DFT results

Calculations on Zr4GeSi (I422) (-4.5% biaxial strain in the (100) plane) with HISS (remark: without LO-TO splitting) yield a highest optical phonon frequency at Γ of 362 cm^-1.

Calculations on K1 Li2 Sb1 (R3m) with GGA-PBEsol (remark: without LO-TO splitting) yield a highest optical phonon frequency at Γ of 399 cm^-1.

With optB88-vdW, we obtain for CoN (F-43m) (remark: without LO-TO splitting) a highest optical phonon frequency at Γ of 615 cm^-1.

With PET-MAD-S 1.6 (machine-learned potential), we obtain for Ag1 Ga2 K1 S4 (I-42m) (remark: without LO-TO splitting) a highest optical phonon frequency at Γ of 343 cm^-1.

Calculations on Cu1 Mo1 Ni2 (I-4m2) with MACE-MPA-0 (machine-learned potential) (remark: without LO-TO splitting) yield a highest optical phonon frequency at Γ of 235 cm^-1.

Calculations on Ag1 Au1 Pt2 Zr8 (I4/mmm) (-0.8% equibiaxial strain in (100)) with r²SCAN (remark: without LO-TO splitting) yield a highest optical phonon frequency at Γ of 236 cm^-1.

With GGA-PBEsol, we obtain for wurtzite CdO (remark: without LO-TO splitting) a highest optical phonon frequency at Γ of 436 cm^-1. Experimentally, CdO (rocksalt, Fm-3m) has a highest zone-centre phonon of 262 cm⁻¹ (infrared measurements).

Calculations on Ge1 Ta1 Ti1 (Pmmn) with PET-OMAD-S (machine-learned potential) (remark: without LO-TO splitting) yield a highest optical phonon frequency at Γ of 262 cm^-1.

Calculations on kesterite Cu2ZnSnSe4 (I-4) with r²SCAN (remark: without LO-TO splitting) yield a highest optical phonon frequency at Γ of 225 cm^-1. Experiment gives it a highest zone-centre phonon of 236 cm⁻¹ (powder, Raman).

Calculations on As2 Ga4 P1 Sb1 (P-4m2) with PET-OMat-S (machine-learned potential) (remark: without LO-TO splitting) yield a highest optical phonon frequency at Γ of 322 cm^-1.

With LDA, we obtain for Cd1 Mg1 Te3 Zn1 (R3m) (remark: without LO-TO splitting) a highest optical phonon frequency at Γ of 274 cm^-1.

With r²SCAN, we obtain for Ba1 Cu1 La1 Se3 (Cmcm) (at the lattice parameters of BaYCuSe3) (remark: without LO-TO splitting) a highest optical phonon frequency at Γ of 225 cm^-1.

Calculations on Pb4 S1 Sr2 Te5 (C2/m) with GGA-PBEsol (remark: without LO-TO splitting) yield a highest optical phonon frequency at Γ of 196 cm^-1.

With GGA-PBEsol, we obtain for Al2 Ca1 Se1 Te3 (P1) (remark: doubtful: the cells may differ in a second way, such as a distortion that only some of them made, so their differences needn't come from the stated change; without LO-TO splitting) a highest optical phonon frequency at Γ of 362 cm^-1.

With GGA-PBEsol, we obtain for Al2 Co3 Si1 (P4/mmm) (remark: without LO-TO splitting) a highest optical phonon frequency at Γ of 397 cm^-1.

With r²SCAN, we obtain for As2 B3 In1 Sb2 (Cm) (remark: doubtful: differences from other cells or methods may come from unequal k-meshes, smearings or other settings; without LO-TO splitting) a highest optical phonon frequency at Γ of 624 cm^-1.

Calculations on Ga1 Mo1 Ta2 (P4/mmm) with PET-MAD-S 1.6 (machine-learned potential) (remark: without LO-TO splitting) yield a highest optical phonon frequency at Γ of 222 cm^-1.

With HSE, we obtain for 1T-PdSe2 (applied [0001]–[1-100] shear of +0.75%) (remark: without LO-TO splitting) a highest optical phonon frequency at Γ of 248 cm^-1. In the lab, unstrained PdSe2 (orthorhombic puckered pentagonal layered, Pbca) shows a highest zone-centre phonon of 271.5 cm⁻¹ (300 K, Raman).

Calculations on Sr3SnO4 (Amm2) with r²SCAN (remark: without LO-TO splitting) yield a highest optical phonon frequency at Γ of 481 cm^-1.

With MACE-MPA-0 (machine-learned potential), we obtain for KNaAu2Te2 (P-3m1) (remark: without LO-TO splitting) a highest optical phonon frequency at Γ of 135 cm^-1.

Calculations on ordered In0.5Ga0.5Te (I4/mcm) (uniaxial strain ε = -1% along [100]) with GGA-PBEsol (remark: without LO-TO splitting) yield a highest optical phonon frequency at Γ of 218 cm^-1.

Calculations on Mo2 Ru3 Ti1 (P4/mmm) with GGA-PBEsol (remark: without LO-TO splitting) yield a highest optical phonon frequency at Γ of 282 cm^-1.

Calculations on B1 O4 Ta1 (F-43m) with LDA (remark: without LO-TO splitting) yield a highest optical phonon frequency at Γ of 1167 cm^-1.

With PET-MAD-S 1.6 (machine-learned potential), we obtain for Ag1 B1 Te2 (C2/m) (remark: without LO-TO splitting) a highest optical phonon frequency at Γ of 939 cm^-1.